{"formula": "trigonal YGaN₂", "sg": "P3m1", "case": "(0001)-plane biaxial strain: -3%", "xc": "HSE06@PBE", "calculated smallest direct gap [eV]": 2.631}
{"formula": "BaScGeH", "sg": "P-6m2", "xc": "r²SCAN0", "remark": "doubtful", "calculated smallest direct gap [eV]": 1.533}
{"formula": "trigonal ordered Ga₀.₅In₀.₅N", "sg": "P3m1", "xc": "optB88-vdW", "calculated smallest direct gap [eV]": 0.244, "experiment": "Ga0.5In0.5N (alloy, wurtzite, P63mc): band gap 1.75 eV (film, 295 K, optical absorption)"}
{"formula": "tetragonal ordered Ga₀.₂₅Al₀.₇₅Sb", "sg": "I4̄2m", "xc": "HSE06@PBE", "calculated smallest direct gap [eV]": 1.605}
{"formula": "KLiTe", "sg": "P4/nmm", "xc": "GW (G0W0 from PBE)", "calculated smallest direct gap [eV]": 3.925}
{"formula": "tetragonal ordered Sc₀.₅In₀.₅N", "sg": "P4/mmm", "xc": "GW (G0W0 from PBE)", "calculated smallest direct gap [eV]": 1.228}
{"formula": "half-Heusler LiGaSi", "case": "in the LiAlSi lattice", "xc": "WC", "remark": "doubtful: the gap is so narrow that the bands may be crossed or inverted", "calculated smallest direct gap [eV]": 0.959}
{"formula": "CdTe (cadmium telluride)", "case": "(001)-plane biaxial strain: +3%", "xc": "B3LYP", "calculated smallest direct gap [eV]": 1.623, "experiment": "unstrained CdTe (F-43m): band gap 1.49 eV (300 K)"}
{"formula": "3C-silicon carbide", "xc": "HSE06@PBE", "calculated smallest direct gap [eV]": 5.771, "experiment": "smallest direct gap 6.0 eV (3C, 298 K)"}
{"formula": "rhombohedral ordered In₀.₂₅Al₀.₇₅P", "sg": "R3m", "case": "in the InAl₃As₄ lattice", "xc": "LDA", "calculated smallest direct gap [eV]": 1.353}
{"formula": "zinc-blende ZnSe", "sg": "F-43m", "xc": "revPBE", "calculated smallest direct gap [eV]": 1.444, "experiment": "band gap 2.58 eV (298 K)"}
{"formula": "antifluorite sodium telluride", "case": "+0.8% [110] uniaxial strain", "xc": "HSE06@PBE", "calculated smallest direct gap [eV]": 2.817}